Computed values

DFT (LDA) run on germanium dioxide in I-4m2 finished: formation energy = -1.71 eV per atom; vs expt.: GeO2 (phase not stated): formation enthalpy = -580 kJ/mol (298 K)
DFT-PBEsol run on GeYSbTe4, sheet, on the lattice of GeBiSbTe4 (remark: doubtful) finished: work function = 5.15 eV
MACE-MPA-0 (machine-learned potential) run on SnZrBa2O6 in P4/mmm finished: bulk modulus = 139 GPa
HSE06@PBE run on CuAu-ordered GaAlN2 in P-4m2 finished: calculated band gap = 4.18 eV
DFT-r2SCAN run on ordered Ga0.25Al0.75N in Pm, -1% isotropic strain within the (010) plane finished: hole mass (harmonic mean over directions) = 0.697 m_e, energy relative to the unstrained cell = 2.830 meV/atom, mean in-plane stress, positive in tension = -4.270 GPa
DFT-PBE run on ordered PbHf0.5Zr0.5O3 in R3m (remark: doubtful) finished: hole mass (harmonic mean over directions) = 0.923 m_e
DFT-PBEsol run on cadmium thiogallate in Fd-3m, uniaxial strain ε = +1.2% along [001] finished: volume = 20.0 Å³ per atom; vs expt.: unstrained CdGa2S4 (I-4): volume = 22.37 Å³/atom (diffraction)
DFT-PBEsol run on NiAs-type molybdenum mononitride, uniaxial strain ε = +3% along [11-20] finished: density of states within about 0.2 eV of the Fermi level = 0.474 states/eV per atom, mean Fermi velocity = 6.800 10⁵ m/s, energy relative to the unstrained cell = 12.77 meV/atom, uniaxial stress, positive in tension = 14.08 GPa
DFT-PBE run on In3AlP3As in Amm2, at 3 GPa finished: volume = 19.9 Å³ per atom
PET-OMAD-S (machine-learned potential) run on CuAgBr2 in R3m finished: volume = 24.9 Å³ per atom
DFT-PBEsol run on TiAu2 in I4/mmm finished: formation energy = -0.49 eV per atom
DFT-PBE run on ordered NiGe0.5Si0.5 in P2_1, -2.4% isotropic strain within the (001) plane finished: density of states within about 0.2 eV of the Fermi level = 0.375 states/eV per atom